Q: What does r²SCAN give for BaAg₂ [Cmmm, orthorhombic]?
A: The volume per atom is 29.7 Å^3/atom.
In experiments on BaAg2 (Imma), the volume is 27.99 Å³/atom (293 K, diffraction).

Q: What does GGA-PBEsol give for Sm₃S₄ [I4̄3d, cubic]?
A: The formation enthalpy is -2.16 eV per atom.

Q: What does PBEsol+DMFT give for Ir₈Ni [I4/mmm, tetragonal] (at 15 GPa)?
A: The max. long-lived d moment (PM state) is 0.105 Bohr magnetons, the max. d-shell μ_inst is 1.064 Bohr magnetons and the m*/m_band is 1.054.

Q: What does r²SCAN+D3(BJ) give for C10H2CuF12O4 [P-1] (at 4 GPa) (remark: doubtful: two programs disagree under rVV10)?
A: The unit cell dimension b is 5.665 Å and the ΔV/V0 is -17.03 %.
As measured, C10H2CuF12O4 (P-1) has a = 5.53, b = 6.038, c = 11.266 Å (248 K, X-ray diffraction, on the paper's own axes).

Task: estimate the GGA-PBEsol result for CoNi₂Hg [P4/mmm, tetragonal] (on the lattice of CoNi2Zn).
Answer: calculated VBM–CBM gap 0.00 eV

Task: estimate the GGA-PBEsol result for BaSrIrZn₆ [P3m1, trigonal].
Answer: density of states N(E) averaged over approximately EF ± 0.2 eV 0.480 states/eV per atom

Task: estimate the r²SCAN result for AgYS₂ [Amm2, orthorhombic].
Answer: electron effective mass m* 0.54 m0

Q: What does vdW-DF-cx give for PtAu₄ [Immm, orthorhombic]?
A: The volume per atom is 17.0 Å^3/atom.

Q: What does GGA-PBEsol give for Zr₃Se [Cmcm, orthorhombic]?
A: The lowest Γ-point phonon frequency excluding acoustic modes (imaginary reported as negative) is 78.98 cm⁻¹.

Task: estimate the r²SCAN result for V₃AuN [Pm3̄m, cubic] (remark: doubtful: it includes the strain energy of another functional's geometry).
Answer: formation enthalpy -0.63 eV per atom

Q: What does DD-r²SCANH give for Rb₂GeH₅F [I4mm, tetragonal]?
A: The calculated direct gap Eg,dir is 4.625 eV.

Task: estimate the SG4 result for LiAg₂TaSe₄ [I4̄, tetragonal] (remark: doubtful).
Answer: electron effective mass m* 0.79 m0

Q: What does OFR2 give for In₃PBi₂ [P4/mmm, tetragonal] (remark: doubtful: it includes the strain energy of another functional's geometry)?
A: The formation enthalpy is 0.13 eV per atom.

Task: estimate the HSE result for KRhSe2 [R-3m] (-1% uniaxial strain along [0001]) (remark: doubtful).
Answer: hole effective mass (harmonic mean over directions) 1.364 m0

Task: estimate the HSE12s result for a sheet of Mo2S2SeTe (+0.8% biaxial strain in its plane).
Answer: calculated VBM–CBM gap 1.68 eV

Q: What does r²SCAN+rVV10 give for Ca4Ni4Ga [C2/m]?
A: The volume per atom is 19.9 Å^3/atom.